{"compound": "HfSn2Se6", "space_group": "#12", "method": "SCAN+rVV10", "CBM effective mass [m_0]": 0.62}
{"compound": "InScSeTe2", "space_group": "#166", "system": "in the unit cell of BiScSeTe2", "method": "rVV10", "remark": "doubtful: differences from other cells or methods may come from unequal k-meshes, smearings or other settings; without LO-TO splitting", "highest-frequency Γ mode without LO–TO splitting [cm-1]": 209}
{"compound": "InSbTeSSe", "space_group": "Pm", "method": "rVV10", "formation energy per atom [eV atom⁻¹]": -0.18}
{"compound": "tin(II) telluride (SnTe)", "space_group": "#166", "system": "(0001) plane strained biaxially by -0.75%", "method": "optPBE-vdW", "softest optical mode frequency at q = 0 (negative if unstable) [cm-1]": 39.96}
{"compound": "RbYS2", "space_group": "#194", "method": "r²SCAN", "static k value": 10.8}
{"compound": "MgHg2Te3", "space_group": "Imm2", "method": "PET-OMat-S (machine-learned potential)", "K0 [GPa]": 32}
{"compound": "TiNbWAl", "space_group": "#99", "system": "under 5 GPa pressure", "method": "GGA-PBEsol", "DOS within ~0.2 eV of EF [states/eV per atom]": 0.544, "mean carrier speed at the Fermi energy [10⁵ m/s]": 2.897}
{"compound": "PbWO4", "space_group": "I41/a", "system": "on the lattice of CaWO4", "method": "N12", "theoretical VBM–CBM gap [eV]": 2.49, "observed": "unstrained PbWO4 (I41/a): optical gap = 4.3 eV (exciton peak from polarized reflectivity)"}
{"compound": "AgPdSn", "space_group": "#44", "method": "OFR2", "theoretical VBM–CBM gap [eV]": 0.00}
{"compound": "Cd3ZnTe4", "space_group": "#25", "method": "GGA-PBEsol", "directional harmonic mean hole mass ⟨1/mh*⟩⁻¹ [m_0]": 0.152, "Voigt–Reuss–Hill shear modulus [GPa]": 16.00, "Young's modulus E in the Hill approximation [GPa]": 42.74, "ν (Hill average)": 0.335, "longitudinal wave velocity of the polycrystalline aggregate [km s⁻¹]": 3.326}
{"compound": "CsLiPdF6", "space_group": "#149", "method": "HSE", "remark": "doubtful", "directional harmonic mean hole mass ⟨1/mh*⟩⁻¹ [m_0]": 5.330}
{"compound": "Nb6Cr", "space_group": "#12", "system": "+1% axial strain in the [100] direction", "method": "GGA-PBEsol", "remark": "without LO-TO splitting", "highest-frequency Γ mode without LO–TO splitting [cm-1]": 234}
{"compound": "Cu2InGaSe4", "space_group": "I-4", "method": "r²SCAN", "remark": "without LO-TO splitting", "highest-frequency Γ mode without LO–TO splitting [cm-1]": 232}
{"compound": "KAlS2", "space_group": "#40", "method": "SG4", "max. Γ phonon freq. (computed cell) [cm-1]": 534.0}
{"compound": "YScO4", "space_group": "Cm", "system": "at 6 GPa", "method": "M06-SX", "theoretical smallest direct gap [eV]": 6.208}
{"compound": "AgScS2", "space_group": "#122", "method": "WC", "formation energy per atom [eV atom⁻¹]": -1.21}